Calculated properties

compound	space group	method	volume [Å³ per atom]	measured
Ag3BrI2	No. 44	r²SCAN+D4	33.2	-
TiNb	No. 123	r²SCAN+SOC	17.5	-
MgPbBr4	No. 10	r²SCAN+D3(BJ)	31.0	-
MoW5Si2	P-4m2	MS2	14.5	-
ordered Mg0.5Zn0.5S	No. 62	r²SCAN+D3(BJ)-ATM	19.7	-
BaSr2In3Sn3H3	R3	DFT (r2SCAN)	25.5	-
ZrGeO4	No. 141	DFT (r2SCAN)	11.8	ZrGeO4 (I41/a): volume 10.41 Å³/atom (diffraction)
Cu6InSn	No. 187	MACE-MPA-0 (machine-learned potential)	14.4	-
BaCu2Ge	No. 12	DFT (r2SCAN)	22.0	-
ordered RbKZnSi0.5Ge0.5	No. 38	hybrid DFT (HSE06)	33.5	-
Sr2Pd2SiGe5	Amm2	PET-MAD-S 1.6 (machine-learned potential)	20.3	-
NpTe	Pm-3m	rVV10	28.3	-